Co2Cu (space group P4/mmm)
functional: WC
computed VBM–CBM gap: 0.00 eV

O4TiV (space group Cmmm), [010] axis strained uniaxially by -2%
functional: RPBE
computed VBM–CBM gap: 0.00 eV

Cr2O3 (space group R-3c)
functional: GGA-PBEsol
remark: doubtful
computed VBM–CBM gap: 0.75 eV
observed: band gap = 3.4 eV

B3GaN3P (space group Cm)
functional: PBE0@PBE
computed VBM–CBM gap: 3.07 eV

rhombohedral GeSe (space group R3m), +2% biaxial strain in the (0001) plane, other dimensions held
functional: GW (G0W0@PBE)
computed VBM–CBM gap: 0.29 eV
observed: unstrained GeSe (Pnma): band gap = 1.13 eV (single crystal, room-temperature absorption)

AsIn6P5 (space group C222), ε_biax = -1.6% in the (001) plane
functional: HSE06@PBE
computed VBM–CBM gap: 0.90 eV

MoVS4 (space group P-6m2), +2% uniaxial strain along [1-100]
functional: rev-vdW-DF2
computed VBM–CBM gap: 0.00 eV

GeP, 2D slab
functional: PBE0@PBE
computed VBM–CBM gap: 2.97 eV